DFT results

formula  symmetry  method  remark  result  expt.
Fr3H2Cl  P-3m1  HSE06  -  calculated least direct gap 3.44 eV; calculated band gap with spin-orbit coupling 3.27 eV; calculated least direct gap with spin-orbit coupling 3.40 eV  -
SiAsCl  R3m  r²SCAN+rVV10  -  calculated least direct gap 2.74 eV  -
C13H12ClNO  P-1  r²SCAN+rVV10  -  calculated least direct gap 3.60 eV  -
CuZnP2O7  P21/c  HSE06  -  calculated least direct gap 4.29 eV  -
C13H18N2O  P21  HSE06  -  calculated least direct gap 4.45 eV; calculated band gap with spin-orbit coupling 4.45 eV  -
B2 potassium iodide  -  HSE06  -  calculated least direct gap 4.83 eV; calculated band gap with spin-orbit coupling 4.35 eV; calculated least direct gap with spin-orbit coupling 4.48 eV  KI (B1 (NaCl-type), Fm-3m): band gap 6.2 eV; KI (rocksalt, Fm-3m): band gap 6.0 eV
NiSnF4  P-1  HSE06  -  calculated least direct gap 4.35 eV; calculated band gap with spin-orbit coupling 4.27 eV  -
C20H28Cu3N4O16  P-1  HSE06  -  calculated least direct gap 4.02 eV  -
C13H14Cl2CoN2  Imm2  HSE06  -  calculated least direct gap 3.69 eV  -
Ba2Np3S8  C2/m  HSE06  -  calculated least direct gap 2.24 eV  -
CaLaMnTiO6  Pc  HSE06  -  calculated least direct gap 2.37 eV  -
K2Hf(AsO4)2  P-3  HSE06  -  calculated least direct gap 6.19 eV; calculated band gap with spin-orbit coupling 6.12 eV; calculated least direct gap with spin-orbit coupling 6.17 eV  -
BaV2O6 (barium metavanadate)  C2/m  HSE06  -  calculated least direct gap 4.55 eV; calculated band gap with spin-orbit coupling 4.53 eV  -
ordered VI0.5Br1.5  C2/m  HSE06  -  calculated least direct gap 3.97 eV; calculated band gap with spin-orbit coupling 3.84 eV  -
KNa2Tl3F6  C2/m  HSE06  -  calculated least direct gap 3.87 eV; calculated band gap with spin-orbit coupling 3.52 eV; calculated least direct gap with spin-orbit coupling 3.71 eV  -
Tl3Bi2Cl9  P321  HSE06  -  calculated least direct gap 4.09 eV; calculated band gap with spin-orbit coupling 2.77 eV; calculated least direct gap with spin-orbit coupling 2.99 eV  -
Na3Am2(BO3)3  Amm2  HSE06  -  calculated least direct gap 3.13 eV  -
Ca2MnO4 (dicalcium manganate)  I4/mmm  HSE06  -  calculated least direct gap 2.56 eV  -
MgCoGeO4  Imma  HSE06  -  calculated least direct gap 3.19 eV  -
Sr5O(PO4)3  P63/m  HSE06  -  calculated least direct gap 3.36 eV  -
CsAg3VS4  P-43m  HSE06  -  calculated least direct gap 1.86 eV  -
Cu2InGaTe4  I-42m  HSE06  -  calculated least direct gap 0.86 eV; calculated band gap with spin-orbit coupling 0.59 eV; calculated least direct gap with spin-orbit coupling 0.62 eV  Cu2InGaTe4 (alloy, I-42d): band gap 1.27 eV (film, optical absorption)
TlAgIrF6  C2  HSE06  -  calculated least direct gap 2.04 eV  -
C30H30HgN4  P-1  HSE06  -  calculated least direct gap 2.52 eV; calculated band gap with spin-orbit coupling 2.46 eV; calculated least direct gap with spin-orbit coupling 2.51 eV  -
TlPuGe2Br8  P-1  HSE06  -  calculated least direct gap 2.78 eV  -
SmYS2Cl2  Pmm2  HSE06  4f levels left out  calculated least direct gap 3.76 eV  -
BiCoSnO5  C2/c  HSE06  -  calculated least direct gap 2.72 eV; calculated band gap with spin-orbit coupling 2.67 eV  -
CaSn4Se6  P1  HSE06  -  calculated least direct gap 1.21 eV; calculated band gap with spin-orbit coupling 0.81 eV; calculated least direct gap with spin-orbit coupling 1.05 eV  -
K8CmO6  R-3  HSE06  -  calculated least direct gap 0.91 eV  -
NH4Li2Be2F7  Pnma  HSE06  -  calculated least direct gap 9.62 eV; calculated band gap with spin-orbit coupling 9.62 eV  -
V4Cr2C3S3  C2/c  HSE06  -  calculated least direct gap 1.24 eV  -
Sr2GeO4 (strontium orthogermanate)  Ama2  GW (G0W0 from r²SCAN)  -  calculated least direct gap 5.95 eV; quasiparticle weight at valence top 0.79; quasiparticle weight at conduction bottom 0.85; calculated band gap with spin-orbit coupling 5.95 eV; calculated least direct gap with spin-orbit coupling 5.95 eV  -